We ran DFT-r2SCAN on ordered Hg0.5Zn0.5S in P63mc and found that its lattice parameter a is 3.968 Å and its lattice constant c is 13.26 Å.
When zirconium-site germanium in rutile-type ZrO2 (1 in 8) is calculated with DFT-PBEsol, the lattice parameter a is 4.803 Å, the lattice constant c is 3.200 Å, the ⟨dNN⟩ (dopant site, 6-fold coordination) is 1.950 Å and the volume change per atom is -3.197 %.
When boron-site sulfur in nickel boride (Ni2B) in I4/mcm (12.5% S) is calculated with DFT-PBEsol, the lattice parameter a is 4.962 Å, the lattice constant c is 4.289 Å, the ⟨dNN⟩ (dopant site, 10-fold coordination) is 2.230 Å and the volume change per atom is 3.672 %.
When platinum cobalt oxide (PtCoO2) in R-3m is calculated with DFT-PBE, the lattice parameter a is 2.853 Å, the lattice constant c is 17.93 Å, the density is 11.28 g/cm³, the mean nearest-neighbour (NN) spacing is 1.939 Å and the closest atom–atom distance is 1.914 Å. When PtCoO2 (R-3m) is measured, a = 2.823, c = 17.808 Å (delafossite, hexagonal setting, powder XRD).
When La1 O1 Sb1 Zn1 in P4/nmm is calculated with DFT-r2SCAN, the lattice parameter a is 4.226 Å and the lattice constant c is 9.605 Å. Measurements on it find a = 4.226, c = 9.538 Å (powder, 293 K, X-ray diffraction).
We ran DFT-PBE on aluminum-site cadmium in Rh-Cu-Al compound RhCuAl4 in I422 (1 in 16) and found that its lattice parameter a is 6.064 Å, its lattice constant c is 5.102 Å, its ⟨dNN⟩ (dopant site, 15-fold coordination) is 3.038 Å and its volume change per atom is 1.587 %.
We ran PBE+D3(BJ) on sulfur-site chlorine (site 1 of 3) in ordered MoS1.5Se0.5 in P-3m1 (1 in 18) and found that its lattice parameter a is 3.176 Å, its lattice constant c is 24.53 Å, its ⟨dNN⟩ (dopant site, 3-fold coordination) is 2.493 Å and its volume change per atom is -0.043 %.
We ran DFT-r2SCAN on selenium-site arsenic (site 1 of 2) in ordered GeS0.5Se1.5 in C2 (4.17% As) and found that its lattice parameter a is 10.98 Å, its length of lattice vector b is 5.918 Å, its lattice constant c is 5.816 Å, its ⟨dNN⟩ (dopant site, 2-fold coordination) is 2.438 Å and its volume change per atom is -0.383 %.
When nitrogen-site carbon (site 2 of 3) in ordered Hf0.6Ti0.4N in R-3m (6.67% C) is calculated with DFT-PBE, the lattice parameter a is 3.153 Å, the lattice constant c is 38.17 Å, the ⟨dNN⟩ (dopant site, 6-fold coordination) is 2.252 Å and the volume change per atom is 0.523 %.
When potassium-site strontium in potassium sodium selenide (KNaSe) in F-43m (12.5% Sr) is calculated with DFT-PBE, the lattice parameter a is 7.387 Å, the ⟨dNN⟩ (dopant site, 4-fold coordination) is 3.035 Å and the volume change per atom is 1.445 %.
We ran PBE+D3(BJ) on Bi1 Sb1 Se1 Te2 in R3m and found that its lattice parameter a is 4.255 Å, its lattice constant c is 29.28 Å, its density is 7.213 g/cm³, its mean nearest-neighbour (NN) spacing is 2.992 Å and its average spacing between adjacent layers is 9.761 Å.
When antimony-site lead (next to 3 S and 3 Te) in Ge1 S2 Sb2 Te2 in R3m (1 in 8) is calculated with rev-vdW-DF2, the lattice parameter a is 4.086 Å, the lattice constant c is 38.67 Å, the ⟨dNN⟩ (dopant site, 6-fold coordination) is 3.045 Å and the volume change per atom is 0.209 %.
We ran DFT-PBEsol on the Sc-Cd-In compound Sc6CdIn in P-6m2 and found that its lattice parameter a is 6.327 Å and its lattice constant c is 5.125 Å.
We ran DFT-PBEsol on selenium-site phosphorus in Pd1 Se1 Te1 in P3m1 (16.7% P) and found that its lattice parameter a is 3.890 Å, its lattice constant c is 4.833 Å, its ⟨dNN⟩ (dopant site, 3-fold coordination) is 2.443 Å and its volume change per atom is -1.710 %.
When germanium-site bismuth (next to 2 Ge and 2 Si) in ordered Si0.5Ge0.375Sn0.125 in Pm (8.33% Bi) is calculated with DFT-PBE, the lattice parameter a is 6.673 Å, the length of lattice vector b is 4.068 Å, the lattice constant c is 7.055 Å, the ⟨dNN⟩ (dopant site, 4-fold coordination) is 2.717 Å and the volume change per atom is 2.267 %.
When gallium-site zinc in Ga1 Ge2 Sb1 Te5 in P3m1 (1 in 4) is calculated with rev-vdW-DF2, the lattice parameter a is 4.190 Å, the lattice constant c is 16.74 Å, the ⟨dNN⟩ (dopant site, 6-fold coordination) is 2.963 Å and the volume change per atom is -0.010 %.
We ran PBE+D3(BJ) on Ge1 P1 in C2/m and found that its lattice parameter a is 14.46 Å, its length of lattice vector b is 3.683 Å, its lattice constant c is 8.979 Å, its density is 4.352 g/cm³, its mean nearest-neighbour (NN) spacing is 2.368 Å and its β (conventional cell) is 97.39 degrees. In the lab, Ge1 P1 (C2/m) shows a = 15.195, b = 3.634, c = 9.194 Å (single crystal, single-crystal X-ray diffraction, on the paper's own axes). In the lab, Ge1 P1 (tetragonal high-pressure phase (distorted NaCl), quenched, I4mm) shows a density of 4.9 g/cm³ (X-ray density).
We ran r2SCAN+D3(BJ) on In1 Sb1 Se1 Te2 in R3m and found that its lattice parameter a is 4.184 Å, its lattice constant c is 29.82 Å, its density is 6.290 g/cm³, its mean nearest-neighbour (NN) spacing is 2.919 Å and its average spacing between adjacent layers is 9.941 Å.
When the Ni-Fe compound Ni3Fe in I4/mmm is calculated with DFT-PBE, the lattice parameter a is 3.540 Å and the lattice constant c is 7.083 Å.
When ordered Ga0.5Al0.5Sb in R3m is calculated with DFT (LDA), the lattice parameter a is 4.311 Å, the lattice constant c is 21.11 Å, the density is 4.989 g/cm³, the mean nearest-neighbour (NN) spacing is 2.633 Å and the closest atom–atom distance is 2.627 Å.
We ran DFT-PBE on arsenic-site bismuth in wurtzite GaAs in P63mc (under -1.2% of biaxial strain in the (0001) plane, 1 in 36) and found that its lattice parameter a is 4.001 Å, its lattice constant c is 6.726 Å, its ⟨dNN⟩ (dopant site, 4-fold coordination) is 2.655 Å and its volume change per atom is 0.451 %.
We ran DFT-PBEsol on GeSi3O8 in Immm and found that its lattice parameter a is 5.458 Å, its length of lattice vector b is 5.979 Å and its lattice constant c is 6.027 Å.
When Al1 B3 N4 in P3m1 is calculated with DFT-PBE, the lattice parameter a is 2.706 Å, the lattice constant c is 8.972 Å, the density is 3.370 g/cm³, the mean nearest-neighbour (NN) spacing is 1.590 Å and the closest atom–atom distance is 1.528 Å.
We ran DFT-PBE on chromium-site nickel in lanthanum chromium oxide (LaCrO3) in R-3c (1 in 6) and found that its lattice parameter a is 5.561 Å, its lattice constant c is 13.32 Å, its ⟨dNN⟩ (dopant site, 6-fold coordination) is 2.055 Å and its volume change per atom is 0.056 %.
We ran rev-vdW-DF2 on molybdenum-site scandium (site 1 of 4) in ordered MoS0.25SeTe0.75 in P3m1 (1 in 12) and found that its lattice parameter a is 3.386 Å, its lattice constant c is 26.64 Å, its ⟨dNN⟩ (dopant site, 6-fold coordination) is 2.738 Å and its volume change per atom is 1.211 %.
We ran DFT-PBEsol on selenium-site iodine (site 7 of 7) in barium gallium selenide (BaGa4Se7) in Pc (1 in 14) and found that its lattice parameter a is 7.861 Å, its length of lattice vector b is 6.481 Å, its lattice constant c is 15.03 Å, its ⟨dNN⟩ (dopant site, 3-fold coordination) is 2.821 Å and its volume change per atom is 3.867 %.
When iron-site silver (next to 4 Fe, 4 Ni and 4 Pt) in Fe-Co-Pt-Ni compound Fe5Co2Pt2Ni in P4/mmm (20% Ag) is calculated with DFT-PBEsol, the lattice parameter a is 2.715 Å, the ⟨dNN⟩ (dopant site, 12-fold coordination) is 2.759 Å and the volume change per atom is 4.074 %.
We ran DFT-r2SCAN on Cd5 Hg1 S5 Se1 in P31m and found that its lattice parameter a is 7.269 Å and its lattice constant c is 6.832 Å.
When ordered Cd0.5Zn0.5Sn0.5Ge0.5O3 in R3 is calculated with DFT-PBEsol, the lattice parameter a is 5.260 Å, the lattice constant c is 14.33 Å, the density is 6.748 g/cm³, the mean nearest-neighbour (NN) spacing is 1.976 Å, the average distance d_avg from Sn to the 6 nearest atoms is 2.081 Å and the average distance d_avg from Ge to the 6 nearest atoms is 1.930 Å.
We ran DFT-PBEsol on Al2 B2 Ga1 N5 in R3m and found that its lattice parameter a is 2.917 Å and its lattice constant c is 35.95 Å.
We ran DFT-PBE on molybdenum-site vanadium in tetragonal SrMoO4 (1 in 4) and found that its lattice parameter a is 5.440 Å, its lattice constant c is 12.25 Å, its ⟨dNN⟩ (dopant site, 4-fold coordination) is 1.733 Å and its volume change per atom is -0.642 %.
We ran DFT-PBEsol on chalcopyrite CuAlS2 in I-42d and found that its lattice parameter a is 5.258 Å, its lattice constant c is 10.46 Å, its density is 3.552 g/cm³, its mean nearest-neighbour (NN) spacing is 2.269 Å and its average distance d_avg from Al to the 4 nearest atoms is 2.266 Å. In experiments on it, a = 5.323 Å and the density is 3.47 g/cm³ (chalcopyrite).